Simulation summary

According to DFT-HSE06, D019 WCo3 [P63/mmc] (remark: doubtful) has a volume of 12 Å3/atom. In the lab, it shows a volume of 11.69 Å³/atom (diffraction).
According to DFT-HSE06, Sc5TiRu8In2 [P2/m] has a volume of 16 Å3/atom.